Simulation summary

Formula	Space group	System	observed	Functional	Remark	Result
ordered GaP0.5As0.5	Pmc21	+3.6% uniaxial strain along [010], other dimensions held	unstrained GaP0.5As0.5 (alloy, F-43m): band gap 2.0 eV (300 K)	LDA	-	calculated band gap 0.24 eV
LiVC2O6	R-3	-	-	PBE+U	-	volume 9.7 Å³/atom
TiMoSi2	Pmm2	-	-	r2SCAN	-	volume 14.5 Å³/atom
Sr2HfRuO6	P4/mmm	-3% biaxial strain in the (110) plane	-	PBE	-	volume 12.7 Å³/atom
Na2AuAgZn2	P-6m2	-	-	PBE	-	density of states within about 0.2 eV of the Fermi level 0.322 states/eV per atom
Pd3Au2CuSn2	Pmm2	-	-	r2SCAN	-	density of states within about 0.2 eV of the Fermi level 0.346 states/eV per atom
CdMnSe2	C2/m	+1% biaxial strain in the (010) plane	-	PET-OMat-S (machine-learned potential)	-	volume 22.3 Å³/atom
calcite-type manganese carbonate	-	+4.5% shear strain between [0001] and [11-20]	-	SevenNet-0 (machine-learned potential)	not the ground state	energy relative to the unstrained cell 2.045 meV/atom; shear stress 1.355 GPa
Ni3PtSi4	Pm	+2.4% uniaxial strain along [001]	-	PET-OMAD-S (machine-learned potential)	-	energy relative to the unstrained cell 3.025 meV/atom; uniaxial stress, positive in tension 3.243 GPa
ordered Al0.5Ga0.5N	P4/mmm	-0.5% uniaxial strain along [110]	-	PBE+D3	-	volume 9.0 Å³/atom
GdCuInO4	I4mm	at 4 GPa	-	PBEsol	-	lattice constant a 3.807 Å; lattice constant c 11.33 Å; density 8.082 g/cm³; mean distance to the nearest neighbour 2.070 Å; shortest distance from O to its first shell of neighbours 1.904 Å; longest distance from O to its first shell of neighbours 2.258 Å
MoAg	P4/mmm	+2.4% biaxial strain in the (001) plane	-	r²SCAN+rVV10	-	density of states within about 0.2 eV of the Fermi level 0.743 states/eV per atom; mean Fermi velocity 5.853 10⁵ m/s
Pt3In	Pm-3m	on the lattice of Cd3In	-	PBE	-	mean distance to the nearest neighbour 3.235 Å; mean distance from the Pt site to its 12 nearest neighbours 3.235 Å
ordered AsSbSe0.5Te2.5	-	atomically thin sheet	-	PBEsol	-	mean distance to the nearest neighbour 2.816 Å; height between the outermost atoms 7.203 Å; lattice constant a 4.064 Å; lattice constant b 7.063 Å; mean distance from the As site to its 6 nearest neighbours 2.863 Å
ordered W0.75Mo0.25O3	P4/mmm	-	-	PET-OMAD-S (machine-learned potential)	-	volume 13.7 Å³/atom
CsFeSe2O8	P321	-	-	PBE+U	-	largest spin moment on one atom 4.330 μB
Sc3AlO6	Cm	on the lattice of Ga3AlO6	-	PBE	-	mean electron effective mass 1.59 m_e
SrAl2HfO6	R32	at 4.5 GPa	-	r2SCAN	-	calculated smallest direct gap 4.448 eV
RuNiAl2	P4/mmm	-	-	PET-OMat-S (machine-learned potential)	-	formation energy -0.69 eV/atom
GaScO3	R3m	-	-	PBE	-	mean electron effective mass 0.28 m_e
MgLu2S4	Fd-3m	started as I41/amd	-	HSE06@PBE	-	calculated smallest direct gap 2.942 eV
TiCoNiSi6	P3m1	+2% uniaxial strain along [1-100], other dimensions held	-	PBEsol	doubtful: the average over energy may be far from the value at the Fermi level itself, and can even change the other way	density of states within about 0.2 eV of the Fermi level 0.266 states/eV per atom
Bi2MnFeO6	P4/mmm	at 4 GPa	-	PW91	-	net magnetic moment 0.66 μB/atom
PtCuAl2	P2/m	-	-	EAM (force field)	doubtful: it relaxed to a cell whose proportions differ from the given one's by over 8%	bulk modulus 144 GPa